Simulation summary

compound; space group; case; expt.; method; volume per atom [Å³/atom]
NiGa₂Se₄; P3̄m1; -; -; r²SCAN; 23
KBiSe2; R-3m; -; volume = 30.22 Å³/atom (298 K, diffraction); r²SCAN; 31
NdTm3S6; P21/m; -; -; r²SCAN; 21
Y₂Cu₂Ag; Cmmm; -; -; r2SCAN+rVV10; 20
Pd₄Sn; Cmmm; -; -; r²SCAN; 17
Ti₁₂ON₂; P312; -; -; r²SCAN; 14
LaCeN₂; R3̄m; -; -; r²SCAN; 17
LiMnI3; R-3; -; -; r2SCAN+U+rVV10; 31
CaPbCl4; C2/m; -; -; r2SCAN+rVV10; 29
Mg₈Zn₇PbSi₁₆As₃₂; I4̄; nonmagnetic calculation; -; r2SCANh; 23
Ca3Y; P4/nmm; -; -; r2SCAN+rVV10; 40
ScGa₂₄B₇N₃₂; P1; nonmagnetic calculation; -; r²SCAN; 10